Computed values

DFT-LDA gives FeAuPdMn (I-4m2) a net magnetic moment μ of 0.21 Bohr magnetons per atom. r²SCAN-L gives Zr3Nb3Ir2 (Pmm2, No. 25) (in the unit cell of Ti3Nb3Ir2) a mean density of states in a window of roughly ±0.2 eV centred on EF of 0.749 states/eV per atom. MS1 gives V2PdAg (P4/mmm, No. 123) a mean density of states in a window of roughly ±0.2 eV centred on EF of 0.885 states/eV per atom and an average band velocity magnitude at EF of 3.105 10⁵ m/s. OFR2 predicts that Mg2CoAl (P63/mmc) (on the lattice of Mg2PtAl) has a mean density of states in a window of roughly ±0.2 eV centred on EF of 0.835 states/eV per atom. BEEF-vdW gives MnCu2Zn (P4/mmm, No. 123) (under biaxial strain of -1% in the (001) plane) a mean density of states in a window of roughly ±0.4 eV centred on EF of 0.641 states/eV per atom and a maximum spin magnetic moment on a single atom of 3.146 μ_B. AM05 gives ordered GeTe0.5S1.5 (C2, No. 5) an onset of the high-absorption region (α ≥ 10/μm) of 2.125 eV, a reflectivity R(λ = 589 nm) of 32.20 %, a n(589 nm) of 3.570, an extinction coefficient at 589 nm of 0.420, a n(193 nm) of 1.867 and an extinction coefficient at 193 nm of 1.867. DFT-LDA predicts that CdHfO3 (R3c) (R3 order with 100% unlike pairs) (remark: doubtful: it includes the strain energy of another functional's geometry) has an energy relative to the R-3 ordering of -14.83 meV/atom. MACE-MPA-0 (machine-learned potential) predicts that P2Ir2O7 (Fd-3m, No. 227) has a G_Hill of 90.71 GPa, a VRH-averaged elastic modulus E of 235.3 GPa, an elastic stiffness coefficient c11 of 360.9 GPa, an elastic stiffness coefficient c12 of 109.3 GPa, an elastic stiffness coefficient c44 of 72.71 GPa and an isotropic Poisson ratio (VRH) of 0.297. PET-OMat-S (machine-learned potential) predicts that CuGaSnSe4 (Imma, No. 74) has a ΔHf of -0.35 eV per atom. HSE06+D3 gives C4H12F4O2Se2Sn2 (P-1, No. 2) (+1.2% strain applied along the [100] axis) a calculated Eg^dir of 5.103 eV. DFT (PBEsol) gives Cd3PbS4 (Pm-3m) a calculated band gap of 0.00 eV. DFT (PBEsol) gives Sc4P2SbAsO16 (Immm, No. 71) (-1.2% strain applied along the [010] axis) a calculated Eg^dir of 0.817 eV. In experiments on Sr2Cr3As2O2 (I4/mmm), the ordered moment is 3.1 μB (for Cr, 4 K, neutron powder diffraction). r2SCAN meta-GGA gives Sr2Cr3As2O2 (I4/mmm, No. 139) (ferromagnetic (100) planes stacked antiferromagnetically) a mean density of states in a window of roughly ±0.4 eV centred on EF of 0.353 states/eV per atom and a maximum spin magnetic moment on a single atom of 3.253 μ_B. HISS gives Y6In3O2 (I4/mmm, No. 139) (under biaxial strain of +0.8% in the (001) plane) a mean density of states in a window of roughly ±0.4 eV centred on EF of 0.343 states/eV per atom, an elastic strain energy of 0.768 meV/atom and a mean in-plane stress σ∥ (positive = tensile) of 0.799 GPa. HSE03 gives AgInOS (P21/c) (on the lattice of AgGaOS) a calculated band gap of 1.09 eV. BEEF-vdW gives VCo5Al2 (R-3m, No. 166) (remark: doubtful: the run may have ended in a false, metastable or unconverged electronic or spin state) a net magnetic moment μ of 0.12 Bohr magnetons per atom.